When rubidium scandium sulfide (RbScS2) (P63/mmc) is calculated with SOGGA, the volume per atom is 23.3 Å³/atom. When RbScS2 (R-3m) is measured, the volume is 23.98 Å³/atom (293 K, diffraction).
When Hf2Zr2CN3 (P4mm) is calculated with optB88-vdW, the volume per atom is 12.2 Å³/atom.
We ran optB88-vdW on lead germanide (PbGe7) (Pmm2) and found that its volume per atom is 26.7 Å³/atom.
When In4NAs2Bi (R3m) is calculated with DFT (PBEsol), the volume per atom is 26.8 Å³/atom.
When intermetallic NiCu2 (I4/mmm) is calculated with EAM (force field), the volume per atom is 11.5 Å³/atom.
When tiemannite (HgSe) is calculated with WC, the volume per atom is 29.2 Å³/atom. Experimentally, it has a volume of 28.15 Å³/atom (diffraction).
We ran DFT (PBEsol) on magnesium lanthanum nitride (MgLa2N2) (Fmmm) and found that its volume per atom is 18.9 Å³/atom.
We ran DFT (PBEsol) on MgYZn2Ga (I-4m2) and found that its volume per atom is 18.8 Å³/atom.
We ran PET-MAD-S 1.6 (machine-learned potential) on calcium tungsten nitride (Ca3W2N6) (I4/mmm) ((001) in-plane biaxial strain of -3.6%) and found that its volume per atom is 12.9 Å³/atom.
We ran HSE06 hybrid DFT on rubidium barium fluoride (RbBaF3) (R3c) and found that its volume per atom is 23.9 Å³/atom.
When scandium aluminum fluoride (ScAlF6) (Fm-3m) is calculated with DFT (PBEsol), the volume per atom is 13.9 Å³/atom.
When Sc2InAl2GaN6 (Pm) is calculated with SevenNet-l3i5 (machine-learned potential), the volume per atom is 10.5 Å³/atom.
When gold boride (Au2B) (Pnnm) is calculated with HSE06 hybrid DFT, the volume per atom is 15.4 Å³/atom.
When TiVGe (I4/mmm) is calculated with HSE12s, the volume per atom is 14.7 Å³/atom.
When intermetallic IrIn2 (I4/mcm) is calculated with HSE06 hybrid DFT, the volume per atom is 20.2 Å³/atom.
When Li2RaPbSe4 (I-42m) is calculated with rVV10, the volume per atom is 29.5 Å³/atom.
We ran DFT-LDA on intermetallic BaPb2 (P-3m1) and found that its volume per atom is 35.1 Å³/atom.
We ran HISS on barium calcium arsenide (BaCaAs2) (P-6m2) and found that its volume per atom is 31.4 Å³/atom.
When tetragonal Pt2Si is calculated with r²SCAN+SOC, the volume per atom is 15.4 Å³/atom. Measurements on it find a volume of 15.49 Å³/atom (diffraction).
When calcium bismuth zirconium oxide (CaBi2ZrO6) (R3) (3 GPa) is calculated with DFT-LDA, the volume per atom is 14.1 Å³/atom.
When indium gallium aluminum nitride (InGa3Al2N6) (Pmm2) is calculated with DFT (PBEsol), the volume per atom is 11.7 Å³/atom.
We ran DFT (PBEsol) on intermetallic Y3Ni2Cu (P4/mmm) and found that its volume per atom is 19.0 Å³/atom.
We ran HSE06 hybrid DFT on HfSiO4 (I41/amd) and found that its volume per atom is 10.8 Å³/atom. In the lab, HfSiO4 (I41/amd) shows a volume of 10.73 Å³/atom (diffraction).
When Ba3CdN2O (P4/mmm) is calculated with r2SCAN meta-GGA, the volume per atom is 23.2 Å³/atom.